DFT results

Ba3Ti4O9 (C2) by r2SCAN+U → density 5.73 g/cm³, energy above competing phases 57 meV/atom
Hf3Co2In3 (Cmcm, No. 63) by r²SCAN (remark: the magnetic order is undecided) → largest atomic moment 0.38 μB, magnetisation 0.00 T, size of the spin polarisation at Fermi level 0.00 %, lead of parallel spins over the best other order -1 meV per magnetic atom
Zr8Al32C32O (P3m1), no spin by r²SCAN → volume 11.7 Å³/atom
Sb2Se2S(100) slab (Pnma, No. 62) by r2SCAN+rVV10 → surface energy 0.20 J/m2
CaPd2Cu3(10-10) slab (P6/mmm, No. 191) by r²SCAN → work function 2.96 eV
ScGa3N4 (Cm) by HSE → formation energy -0.80 eV/atom
CaBe2Ge2-type SrPd2Sb2, neutral Sb vacancy by r²SCAN → change of the net moment by a vacancy 0.00 μB
CdAu2SnSe4 (I-42m, No. 121) by r2SCAN+rVV10 → density 7.19 g/cm³, energy above competing phases 142 meV/atom, cohesive energy 3.13 eV/atom, states at Fermi level 0.02 per eV per atom
BaCu2S2 (Pnma, No. 62) by r²SCAN → net magnetic moment 0.00 μB/atom
NaCeSe2 (R-3m, No. 166) by r²SCAN → calculated band gap 0.98 eV
YPdCd2 (Cmcm, No. 63) by r²SCAN → shear modulus 30 GPa, Young's modulus 80 GPa
NdGaTe2(131) slab (Cmcm, No. 63) by r2SCAN+rVV10 → surface energy 0.67 J/m2
RhGa3 (P42/mnm) by r²SCAN → formation energy -0.43 eV/atom; vs measured: formation enthalpy -179.6 kJ/mol (powder, high-temperature direct synthesis calorimetry)
Ta63SbN64 (Fm-3m, No. 225) by r²SCAN → density 14.96 g/cm³, energy above competing phases 400 meV/atom, cohesive energy 7.28 eV/atom, states at Fermi level 0.29 per eV per atom
Nb3N2 (Immm) by r2SCAN+rVV10 → shear modulus 120 GPa, Young's modulus 316 GPa
Ag2HgGeSe2S2 (Pc, No. 7) by r²SCAN → density 5.94 g/cm³, energy above competing phases -2 meV/atom, cohesive energy 2.91 eV/atom
ThCu4Zn2(110) slab (I4/mmm, No. 139) by RPBE → adsorption energy of H by RPBE -0.406 eV, adsorption energy of CO by RPBE -1.37 eV, adsorption energy of H less that of CO by RPBE 0.96 eV
Ti3CrCo2 (Cmmm, No. 65) by r²SCAN → largest atomic moment 1.61 μB, magnetisation 0.31 T, size of the spin polarisation at Fermi level 13 %, lead of parallel spins over the best other order 18 meV per magnetic atom
Ho2Pt2O7 (Fd-3m, No. 227) by the study of doping limits (r2SCAN, against HSE06's band edges) → n-type doping limit below the conduction-band bottom 0.16 eV, p-type doping limit above the valence-band top -0.77 eV
FeCo4Al (C2/m) by r²SCAN → formation energy -0.20 eV/atom
layered perovskite Sr2RuO4 (I4/mmm, No. 139), no spin by r²SCAN → volume 13.6 Å³/atom; vs measured: Sr2RuO4 (I4/mmm): volume 13.56 Å³/atom (diffraction)
Cd24Be7SnSe32 (P-43m) by r2SCAN+rVV10, harmonic → lowest optical phonon at Γ (negative if imaginary) by r2SCAN -5 cm⁻¹, highest phonon at Γ without the LO shift by r2SCAN 458 cm⁻¹, lowest phonon among the waves that double the cell (negative if imaginary) by r2SCAN 4 cm⁻¹, top of the phonon spectrum by r2SCAN 462 cm⁻¹
Y4Pb2C (I4/mmm, No. 139) by r²SCAN → formation energy -0.77 eV/atom
Sr2ScCrAsO3 (P4/nmm) by r²SCAN → density 4.92 g/cm³, energy above competing phases -6 meV/atom, cohesive energy 5.40 eV/atom, states at Fermi level 0.23 per eV per atom
Tl2O3 (R-3c) by r²SCAN → shear modulus 36 GPa, Young's modulus 100 GPa
CoNbTe5 (Cmcm, No. 63) by r2SCAN+rVV10 → net magnetic moment 0.00 μB/atom
HoNi2Al5 (Immm, No. 71) by r²SCAN → density 5.42 g/cm³, energy above competing phases 18 meV/atom, states at Fermi level 0.28 per eV per atom
TlSrVO4 (P212121) by a search for surface states (r2SCAN) → calculated reach of empty surface states into the gap 0.12 eV, calculated reach of filled surface states into the gap 0.00 eV, calculated part of the gap that surface states fill 0.12 eV
Ag2ZnSnTe4 (I-4) by r2SCAN+rVV10 → formation energy -0.23 eV/atom
Hf3GeN (Pm), no spin by r²SCAN → volume 16.3 Å³/atom
monoclinic WO3 (P21/c) by G0W0 with spin-orbit coupling → calculated band gap 3.05 eV; vs measured: band gap 2.7 eV (indirect)
BaMg8Zn15S24(11-1) slab (P1, No. 1) by r²SCAN → surface energy 0.45 J/m2